Computed values

Compound	Space group	Theory	Remark	Formation energy from the elements [eV/atom]	measured
rhombohedral SbBSe	No. 166	r²SCAN+rVV10	-	0.5	-
Sc2N	P63mc	PET-OMat-S (machine-learned potential)	-	-1.3	-
orthorhombic Mg4Sn3S7	No. 44	PET-OMAD-S (machine-learned potential)	-	-1.0	-
tetragonal KAgC2	No. 131	r2SCAN	-	0.3	-
tetragonal Sr3Zr2O7	No. 139	r2SCAN	-	-3.5	-
monoclinic cobalt phosphosulfide (CoPS)	No. 14	PET-OMat-S (machine-learned potential)	-	-0.6	-
monoclinic C6H6N2O4Se	No. 9	r²SCAN+D4	-	-0.1	-
rhombohedral zirconium diselenide (ZrSe2)	No. 166	TPSS	doubtful: it includes the strain energy of another functional's geometry	-1.4	-
tetragonal InGa2	No. 139	WC	-	0.0	-
orthorhombic Cs4Au2SbP	No. 38	r2SCAN	-	-0.6	-
orthorhombic Ca4O2TeSe	No. 38	MACE-MPA-0 (machine-learned potential)	-	-2.3	-
tetragonal Co4Ni3Ag	No. 115	MACE-MPA-0 (machine-learned potential)	-	0.1	-
trigonal KSc2I6	No. 162	r2SCAN	-	-1.6	-
cubic TaIr2	No. 227	r2SCAN	-	-0.2	-
CsCl-type lanthanum antimonide	-	RPA@r²SCAN	-	-1.0	LaSb (Fm-3m): formation enthalpy -261.1 kJ/mol (300 K, direct-reaction isoperibol calorimetry)
Cd2MnReO6	Fm-3m	r2SCAN	doubtful	-1.4	-